First-principles data

- Zn4Ti3Ge3O16 (No. 155): HSE06 hybrid DFT theoretical direct band gap 4.77 eV, ρ_calc 5.08 g/cm3, energy relative to competing phases 28 meV/atom
- KH2S3 (No. 1): HSE06 hybrid DFT theoretical direct band gap 3.41 eV
- VS (vanadium(II) sulfide) (No. 194): HSE06 hybrid DFT theoretical direct band gap 2.71 eV
- BeSc2SiO6 (P21/c): HSE06 hybrid DFT theoretical direct band gap 6.75 eV
- TiSnB2O3N2 (No. 149): HSE06 hybrid DFT theoretical direct band gap 3.68 eV, theoretical fundamental gap including spin–orbit effects 3.27 eV
- Tm2SiO5 (P-1): HSE06 hybrid DFT (remark: 4f levels left out) theoretical direct band gap 6.63 eV, theoretical fundamental gap including spin–orbit effects 6.39 eV
- AlGeAsO6 (No. 31): HSE06 hybrid DFT theoretical direct band gap 3.31 eV, theoretical fundamental gap including spin–orbit effects 3.31 eV
- ordered Sn0.125Ge0.75Si0.125 (No. 121): HSEsol theoretical direct band gap 0.73 eV, theoretical fundamental gap including spin–orbit effects 0.42 eV, ρ_calc 5.20 g/cm3, energy relative to competing phases 28 meV/atom
- ordered AlAs0.5P0.5 (No. 26): HSE06 hybrid DFT theoretical direct band gap 2.47 eV, theoretical fundamental gap including spin–orbit effects 2.31 eV
- AgGePH3Br3 (Pc): HSE06 hybrid DFT theoretical direct band gap 3.56 eV, ρ_calc 3.20 g/cm3, energy relative to competing phases -27 meV/atom
- GaCl3 (gallium chloride) (No. 14): HSE06 hybrid DFT theoretical direct band gap 5.35 eV
- karrooite (magnesium dititanate): r2SCAN+U theoretical direct band gap 3.49 eV; vs lab value: band gap = 3.4 eV (pseudobrookite)
- ordered In0.5Ga0.5Te (No. 8): HSE06 hybrid DFT theoretical direct band gap 1.64 eV, theoretical fundamental gap including spin–orbit effects 1.55 eV
- Ca3N4 (C2/m): HSE06 hybrid DFT theoretical direct band gap 0.45 eV
- bixbyite-type bismuth trioxide: HSE06 hybrid DFT theoretical direct band gap 2.72 eV; vs lab value: Bi2O3 (β, tetragonal, P-421c): band gap = 2.58 eV
- cubic boron monoarsenide (No. 216): HSE06 hybrid DFT theoretical direct band gap 4.10 eV, theoretical fundamental gap including spin–orbit effects 1.76 eV; vs lab value: smallest direct gap = 4.12 eV (298 K, ellipsometry), band gap = 1.82 eV (cubic (zinc blende), single crystal, 300 K, UV-visible absorption)
- aluminum americium nitride (AlAmN2) (No. 43): HSE06 hybrid DFT theoretical direct band gap 1.92 eV, theoretical fundamental gap including spin–orbit effects 1.73 eV
- calcium hafnium nitride (CaHfN2) (No. 166): HSE06 hybrid DFT theoretical direct band gap 2.34 eV, theoretical fundamental gap including spin–orbit effects 1.40 eV
- Li4Zn3S5 (P-4m2): HSE06 hybrid DFT theoretical direct band gap 3.59 eV
- sodium silver chloride (Na4AgCl6) (No. 9): HSE06 hybrid DFT theoretical direct band gap 1.53 eV
- YBi3O6 (R3c): HSE06 hybrid DFT theoretical direct band gap 3.63 eV
- KLi2Zr3Rh2Pt2Bi3Te2 (No. 115): HSE06 hybrid DFT theoretical direct band gap 0.07 eV
- zinc hafnium titanium oxide (ZnHfTiO5) (No. 51): HSE06 hybrid DFT theoretical direct band gap 4.26 eV
- Sb4As2Se3 (No. 12): HSE06 hybrid DFT theoretical direct band gap 0.10 eV, theoretical fundamental gap including spin–orbit effects 0.00 eV
- Cs3HgCl5 (I4/mcm): r2SCAN+rVV10 theoretical direct band gap 3.11 eV
- Sb2O5 (diantimony pentoxide) (No. 136): HSE06 hybrid DFT theoretical direct band gap 3.27 eV, theoretical fundamental gap including spin–orbit effects 3.23 eV, ρ_calc 5.69 g/cm3, energy relative to competing phases 15 meV/atom; vs lab value: Sb2O5 (C2/c): density = 6.7 g/cm³; Sb2O5 (phase not stated): band gap = 3.0 eV (anodic passive film on the metal)
- GaSCl (No. 164): HSE06 hybrid DFT theoretical direct band gap 3.62 eV
- SrO2 (strontium dioxide) (No. 139): HSE06 hybrid DFT theoretical direct band gap 4.67 eV, theoretical fundamental gap including spin–orbit effects 4.65 eV
- Sr2Ru3O8 (C2/m): HSE06 hybrid DFT theoretical direct band gap 2.01 eV
- willemite (zinc orthosilicate): r2SCANh theoretical direct band gap 4.48 eV, ρ_calc 4.28 g/cm3, energy relative to competing phases -39 meV/atom; vs lab value: band gap = 5.4 eV (willemite), density = 4 g/cm³ (willemite, specific gravity of mineral)
- copper phosphide (CuP3) (No. 122): HSEsol theoretical direct band gap 1.06 eV, ρ_calc 3.87 g/cm3, energy relative to competing phases 78 meV/atom
- SrBiO3 (P21/c): HSE06 hybrid DFT theoretical direct band gap 2.02 eV, theoretical fundamental gap including spin–orbit effects 1.06 eV